formula & space group & case & functional & remark & result & experiment \\
\hline
AlIn2Se3 & P1, triclinic & - & HSE06+D3 & - & calculated smallest direct gap 1.828 eV & - \\
Cd5SeTe4 & I-4m2, tetragonal & - & PBEsol+D3 & - & calculated smallest direct gap 0.569 eV & Cd5SeTe4 (alloy, F-43m): band gap = 1.43 eV (photoluminescence) \\
KClF6 & R-3, rhombohedral & (11-20)-oriented surface, 3.7 Å film & DFT (PBEsol) & - & calculated smallest direct gap 3.019 eV & - \\
Cd2HgSe2Te & Imm2, orthorhombic & (010)-oriented surface, 11.1 Å film & DFT (r2SCAN) & - & calculated smallest direct gap 1.087 eV & - \\
In4GaNAs4 & I-4, tetragonal & (100)-oriented surface, 4.5 Å film & DFT-LDA & - & calculated smallest direct gap 0.574 eV & - \\
Ga3N2P & P3m1, trigonal & (11-20)-oriented surface, 10.2 Å film & r2SCAN+D3(BJ)-ATM & - & calculated smallest direct gap 0.494 eV & - \\
TiRuIrAl & F-43m, cubic & - & hybrid DFT (HSE06) & - & calculated smallest direct gap 1.031 eV; hole mass (harmonic mean over directions) 0.225 m_e & - \\
CsRbO2Cl & Cm, monoclinic & (010)-oriented surface, 9.7 Å film & hybrid DFT (HSE06) & doubtful & calculated smallest direct gap 0.318 eV & - \\
Mg2Cd3Se2Te3 & Imm2 & (010) surface, 4.5 Å film & hybrid DFT (HSE06) & - & calculated smallest direct gap 2.751 eV & - \\
ZrSnS4 & Imma & (110) surface, 7.7 Å film & DFT (PBEsol) & - & calculated smallest direct gap 0.919 eV & - \\
wolframite-type scandium tantalate & P2/c, monoclinic & (110)-oriented surface, 7.3 Å film & GW (G₀W₀@r2SCAN) & - & calculated smallest direct gap 6.356 eV & - \\
TlCO2H & - & thin film exposing the (001) face, about 9 Å thick, with Se for the outermost O & hybrid DFT (HSE06) & - & calculated smallest direct gap 3.021 eV & - \\
YInSe2 & R3m, rhombohedral & (11-20)-oriented surface, 4.0 Å film & HISS & - & calculated smallest direct gap 3.066 eV & - \\
lead sulfide (PbS) & P6_3/mmc, hexagonal & (11-20)-oriented surface, 8.1 Å film & revTPSS & - & calculated smallest direct gap 1.136 eV & bulk PbS (rocksalt, Fm-3m): smallest direct gap = 0.41 eV (300 K) \\
LiMgCl2Br & P2_1/m, monoclinic & (010)-oriented surface, 9.4 Å film & hybrid DFT (HSE06) & - & calculated smallest direct gap 5.839 eV & - \\
NaMgSb & P4/nmm, tetragonal & - & DFT-LDA & - & calculated smallest direct gap 1.126 eV & - \\